First-principles data

Compound, Symmetry, Method, Remark, Formation energy [eV per atom], observed
LuN, Fm-3m, rev-vdW-DF2, -, -2.0, formation enthalpy -1.57 eV/atom (NaCl type)
monoclinic GaCl₃, "C2/m, monoclinic", RPBE, it relaxed far from the starting structure, -1.2, "formation enthalpy -525 kJ/mol (298 K, thermochemical tables)"
B2 ScAg, -, "MACE-MPA-0 (a learned potential that was trained on PBE), at its own relaxed structure and not DFT's", -, -0.3, formation enthalpy -52.5 kJ/mol
cubic Be₂C, "Fm3̄m, cubic", "PET-OMat (a learned potential that was trained on PBE), at its own relaxed structure and not DFT's", -, -0.3, formation enthalpy -117.2 kJ/mol (298 K)
tetragonal Hf₃Ge₂, "P4/mbm, tetragonal", optB88-vdW, -, -0.7, -
K2S, Fm-3m, r2SCAN meta-GGA, -, -1.3, "formation enthalpy -380.6 kJ/mol (powder, 298.15 K, National Bureau of Standards selected value from evaluated thermochemical measurements)"
B2 ScAl, Pm-3m, r²SCAN+rVV10, -, -0.5, -
monoclinic Zn₂P₂S₆, "C2/m, monoclinic", LAK, -, -0.5, -
rhombohedral Tl₂O, "R3̄m, rhombohedral", HSEsol, -, -0.5, formation enthalpy -42.5 kcal/mol (298 K)
olivine-type Cd2GeO4, Pnma, HSE06 hybrid DFT, -, -1.4, -
tetragonal PdSe, "P4₂/mbc, tetragonal", BLYP, -, -0.3, -
KPb2Cl5, P21/c, B3LYP, -, -1.5, -
marcasite-type RuSb2, Pnnm, BEEF-vdW, -, -0.2, "formation enthalpy -50.4 kJ/mol (give or take 0.016, by direct synthesis calorimetry)"
VCl3, R-3, DFT-LDA, -, -1.4, formation enthalpy -580.7 kJ/mol (298 K)
monoclinic Pb₂O₃, "P2₁/c, monoclinic", PBE+D3, -, -1.0, "formation enthalpy -491.7 kJ/mol, or -1.019 eV/atom (298 K)"
Mn3Al2Si3O12, Ia-3d, DFT (PBE), -, -2.4, "formation enthalpy -2.947 eV/atom (spessartine, 298 K)"